Calculated properties

Compound; Space group; Case; measured; Method; Result
YBiCoS5; P21; -; -; r²SCAN+rVV10; volume 20.0 Å³/atom
LiGa4GeSb3; P-42m; -; -; r²SCAN+D4; density 5.41 g/cm³
Ti2PdIn; I4/mmm; -; -; DFT-PBEsol; net magnetic moment 0.00 μB/atom
La2ZnZrO6; Cmc21; -; -; r²SCAN+rVV10; net magnetic moment 0.00 μB/atom
CuAs2O6; C2/m; -; -; r²SCAN+U; "largest atomic moment 0.78 μB; magnetisation 0.00 T; lead of parallel spins over the best other order -9 meV per magnetic atom"
Hf5Ti2B2; I4/mmm; -; -; DFT-r2SCAN; net magnetic moment 0.00 μB/atom
Ac2O2Se; P-3m1; -; -; r²SCAN+rVV10; net magnetic moment 0.00 μB/atom
Ca3Fe4Sn13; Pm-3n; double counting: fixed, bands: pbesol, kelvin: 600; -; PBEsol+DMFT at 600 K with a fixed double counting, paramagnetic; "paramagnet's gap by DMFT 0.0 eV; mass enhancement by DMFT 1.44; electronic heat capacity coefficient γ by DMFT, per formula unit 47.1 mJ/(mol K²); paramagnet's largest lasting local moment along one axis by DMFT 0.56 μB; largest instantaneous local moment along one axis by DMFT 1.75 μB"
In2Si; C2/m; -; -; DFT-r2SCAN; "density 5.70 g/cm³; cohesive energy 3.14 eV/atom; states at Fermi level 0.27 per eV per atom"
ZnRu2O5; Cc; -; -; DFT-r2SCAN; "density 7.08 g/cm³; energy above competing phases 94 meV/atom; cohesive energy 4.74 eV/atom"
tetragonal BaC2; I4/mmm; -; -; DFT-r2SCAN; volume 23.1 Å³/atom
Al3O4; C2/m; -; -; DFT-r2SCAN; volume 10.2 Å³/atom
MnRhO2(SeO3); Pc; -; -; r²SCAN+U+rVV10; volume 11.2 Å³/atom
MnBe3; Pmmn; double counting: fixed, bands: pbesol, kelvin: 600; -; PBEsol+DMFT at 600 K with a fixed double counting; "magnetic ions' share of the states at the poorer edge of the gap by DMFT, taken as 0 if there is no gap or a wide band sets it 0.00 %; mean lasting moment of the Mn atoms by DMFT 1.20 μB"
AlSiP; P3m1; -; -; DFT-r2SCAN; "shear modulus 56 GPa; Young's modulus 139 GPa"
NiIn3O6; Pa-3; -; -; r²SCAN+U; "density 6.79 g/cm³; energy above competing phases 75 meV/atom"
LiBa3Sc2InAs2O5; I-4m2; -; -; DFT-r2SCAN; volume 18.4 Å³/atom
Ba3Cu2Ga; P21/m; -; -; DFT-r2SCAN; formation energy -0.14 eV/atom
Au2HgAs2; Cmcm; -; -; r²SCAN+rVV10; volume 24.1 Å³/atom
Ca3Sc2Si3O12; Ia-3d; -; -; GW (G0W0@r²SCAN); calculated band gap 7.40 eV
B8O3S6; C2; no spin; -; r²SCAN+rVV10; formation energy -1.08 eV/atom
rock-salt CrN; -; -; -; LDA+U, by the generalised Bloch theorem; gain of a spin spiral over the lowest collinear order, by the generalised Bloch theorem 0.0 meV per magnetic atom
BaBiAs2; C2/m; (0 0 1) face; -; DFT-r2SCAN; work function 2.56 eV
Cu2ZrO5; P-1; -; -; DFT-r2SCAN; formation energy -1.67 eV/atom
Fe2CoPd; Fm-3m; (1 1 0) face; -; DFT-r2SCAN; surface energy 1.82 J/m2
LiTi2Co2Rh4Sn3; P-3m1; bands: pbesol; -; PBEsol+Gutzwiller; "mass enhancement by the Gutzwiller approximation 1.18; electronic heat capacity coefficient γ by the Gutzwiller approximation, per formula unit 33.4 mJ/(mol K²); root-mean-square local moment along one axis by the Gutzwiller approximation, on the most magnetic site 1.49 μB"
TiTa2AgZnSn2Ge; P4; -; -; DFT-r2SCAN; net magnetic moment 0.02 μB/atom
AgInS2; Pnma; -; AgInS2 (chalcopyrite, I-42d): bulk modulus = 54.1 GPa; DFT-r2SCAN; bulk modulus 65 GPa
ZnSiO3; Cm; -; ZnSiO3 (C2/c): volume = 11.05 Å³/atom (diffraction); DFT-r2SCAN; volume 14.1 Å³/atom
CaVC; P1; -; -; DFT-r2SCAN; volume 20.9 Å³/atom
β-Li3VO4; -; -; -; DFT-r2SCAN; electronic permittivity by r2SCAN 3.07
CuCo3O4; P42/mmc; -; -; r²SCAN+U; "largest atomic moment 2.43 μB; magnetisation 0.00 T; lead of parallel spins over the best other order -65 meV per magnetic atom"